Calculated properties

Within PET-OMAD-S (machine-learned potential), B4P2BiSb (space group P3m1) is found to have an average volume per atom of 15.1 Å^3/atom.
Within PET-MAD-S 1.6 (machine-learned potential), CoAuCuBi3 (space group P-3m1, No. 164) is found to have an average volume per atom of 21.8 Å^3/atom.
Mo2Ru7Co3 (space group Pm, No. 6) was studied in GGA-PBEsol, where its average volume per atom equals 12.9 Å^3/atom.
Within SevenNet-0 (machine-learned potential), ScHf2VC4 (space group P2/m, No. 10) is found to have an average volume per atom of 11.7 Å^3/atom.
When C8H10N2O6 (P1) is measured, the volume is 9.63 Å³/atom (293 K, diffraction). Within rVV10, C8H10N2O6 (space group P1, No. 1) is found to have an average volume per atom of 9.1 Å^3/atom.
NaLi2CrF6 (space group R-3, No. 148) was studied in r²SCAN, where its average volume per atom equals 10.9 Å^3/atom.
Within HISS, Sc3Ag2Cu (space group P-3m1) is found to have an average volume per atom of 19.4 Å^3/atom.
Within AM05, V4Mo3Ru2 (space group P-3m1) (at 2 GPa) is found to have an average volume per atom of 13.7 Å^3/atom.
Within r²SCAN, La2Fe2CSi2 (space group C2/m, No. 12) is found to have an average volume per atom of 17.8 Å^3/atom.
Hg2Y3 (space group P4/mmm, No. 123) (external pressure of 6 GPa) was studied in r²SCAN, where its average volume per atom equals 25.0 Å^3/atom.
Mg5S4Te (space group I-4, No. 82) was studied in r²SCAN, where its average volume per atom equals 24.4 Å^3/atom.
TiPt2Se3Te3 (space group P31m) (+2.4% biaxial strain in the (0001) plane) was studied in rev-vdW-DF2, where its average volume per atom equals 24.1 Å^3/atom.
CuNiAl12 (space group R-3, No. 148) ([11-20] axis strained uniaxially by -0.5%) was studied in EAM (force field), where its average volume per atom equals 15.9 Å^3/atom.
KTlI2 (space group R-3m) (at 2 GPa) was studied in HSE06, where its average volume per atom equals 40.3 Å^3/atom.
Within HSE06+D3, Si2H8NO2P (space group P21/c, No. 14) is found to have an average volume per atom of 11.9 Å^3/atom.
Within LDA, α-O (space group C2/m, No. 12) (starting from the C2/c structure) is found to have an average volume per atom of 14.7 Å^3/atom.
Within GGA-PBEsol, W3Ru4Ti (space group I4/mmm, No. 139) is found to have an average volume per atom of 14.5 Å^3/atom.
Within SevenNet-0 (machine-learned potential), La2Ir4GaSn3 (space group P-4m2, No. 115) is found to have an average volume per atom of 21.7 Å^3/atom.
Within r²SCAN, Y6ScInN8 (space group C2/m, No. 12) (+2% (001) biaxial strain) is found to have an average volume per atom of 14.4 Å^3/atom.
InSnO3 (space group P-31m, No. 162) was studied in LAK, where its average volume per atom equals 17.7 Å^3/atom.
Ni2In-type MnFeGe (space group P63/mmc, No. 194) was studied in GGA-PBEsol, where its average volume per atom equals 11.8 Å^3/atom.
MgCdHg2Se4 (space group Pmm2, No. 25) was studied in SCAN+rVV10, where its average volume per atom equals 27.9 Å^3/atom.
PbSnZnTe3 (space group I4mm) was studied in MS-PBEl, where its average volume per atom equals 30.2 Å^3/atom.
Within MACE-MPA-0 (machine-learned potential), Co6PtPd (space group P4/mmm, No. 123) is found to have an average volume per atom of 12.2 Å^3/atom.
Within HISS, Zr3SiN (space group Cmcm, No. 63) is found to have an average volume per atom of 16.3 Å^3/atom.
BaGeBr6 (space group Fm-3m, No. 225) was studied in SOGGA, where its average volume per atom equals 43.5 Å^3/atom.
Within PET-MAD-S 1.6 (machine-learned potential), RhPS (space group Pmn21) is found to have an average volume per atom of 15.6 Å^3/atom.
Measurements on MnB4 (C2/m) find a volume of 7.33 Å³/atom (diffraction). MnB4 (space group Immm, No. 71) (two-up, one-down spin sequence) was studied in LDA, where its average volume per atom equals 7.0 Å^3/atom.
LaIr2GaSi (space group I4mm, No. 107) was studied in AM05, where its average volume per atom equals 17.8 Å^3/atom.
In the lab, SrCuSF (P4/nmm) shows a volume of 16.94 Å³/atom (diffraction). Within GGA-PBEsol, SrCuSF (space group P4/nmm) is found to have an average volume per atom of 16.3 Å^3/atom.
Ti3Nb2Ru3 (space group Cmmm, No. 65) was studied in PET-OMat-S (machine-learned potential), where its average volume per atom equals 15.7 Å^3/atom.
Within Stillinger-Weber (force field), HgZnSe2 (space group P1, No. 1) (58% unlike-species pairs, Cm ordering) is found to have an average volume per atom of 25.3 Å^3/atom.